Simulation summary

Formula  Space group  Case  Method  Remark  ω_max(Γ) [cm⁻¹]  observed
hafnium tin lead arsenide Hf4SnPbAs6  I-42m, no. 121  +1.6% isotropic strain within the (100) plane  SevenNet-l3i5 (machine-learned potential)  without LO-TO splitting  226  -
silver rhodium selenide AgRhSe2  R-3m, no. 166  -  DFT-PBEsol  without LO-TO splitting  220  -
Sc2ZrAgCu2Al3  Amm2, no. 38  -  PET-OMat-S (machine-learned potential)  without LO-TO splitting  312  -
Rb3TeO3F3  R3  -  r²SCAN+D4  without LO-TO splitting  781  -
Pt5SnP  P4/mmm  -  DFT (r2SCAN)  without LO-TO splitting  346  -
Zr-Ru-Al compound ZrRuAl2  Cmcm, no. 63  -  PET-OMat-S (machine-learned potential)  without LO-TO splitting  366  -
vanadium(II) oxide  P4/nmm, no. 129  -  DFT (r2SCAN)  without LO-TO splitting  501  -
Pd2CuSn  I4/mmm  -1.5% biaxial strain in the (010) plane  DFT-PBEsol  without LO-TO splitting  203  -
SrTaNO2  P4mm, no. 99  -  DFT-PBEsol  without LO-TO splitting  707  -
L12 Pt3Ag  -  -1.6% uniaxial strain parallel to [001]  hybrid DFT (HSE06)  without LO-TO splitting  206  -
molybdenum silicide Mo2Si  I4/mcm, no. 140  in the unit cell of Ta2Si  SevenNet-l3i5 (machine-learned potential)  without LO-TO splitting  373  -
β-cobalt monoaluminide  -  shear strain of +1.5% between the [001] and [110] directions  DFT (LDA)  without LO-TO splitting  363  -
Pb2MnTeO6  Fm-3m, no. 225  -  hybrid DFT (HSE06)  not the ground state; without LO-TO splitting  755  -
tetradymite-type Sb2SeTe2  -  P = 3 GPa  r²SCAN+D3(BJ)  without LO-TO splitting  191  Sb2SeTe2 (rhombohedral tetradymite-type, R-3m) at ambient pressure: highest zone-centre phonon 168 cm⁻¹ (300 K, polarised micro-Raman)
SrNiLiGa  R3m  -  hybrid DFT (HSE06)  without LO-TO splitting  404  -
D022 niobium trialuminide  -  -  DFT (r2SCAN)  without LO-TO splitting  366  -
Ba2LiAuAs2  P-6m2  +1% biaxial strain in the (10-10) plane  DFT-PBEsol  without LO-TO splitting  352  -
Pd-Au-Ag-Sn compound PdAuAgSn  I-4m2, no. 119  -  DFT-PBEsol  without LO-TO splitting  157  -
Pb3Si2C3  Fmm2, no. 42  -  DFT (LDA)  without LO-TO splitting  940  -
Cd-Ir-Sn compound CdIr2Sn2  P-3m1, no. 164  +2% isotropic strain within the (0001) plane  DFT (r2SCAN)  without LO-TO splitting  200  -
cobalt mononitride  F-43m, no. 216  P = 3 GPa  AM05  without LO-TO splitting  656  -
rubidium sodium indium fluoride Rb2NaInF6  I4/m, no. 87  -  revPBE0  doubtful; without LO-TO splitting  492  -
KBiSe2  R3m  -  DFT-PBEsol  without LO-TO splitting  159  -
Ni-In compound Ni3In  Pm-3m, no. 221  +1.2% uniaxial strain parallel to [001]  DFT (r2SCAN)  without LO-TO splitting  256  -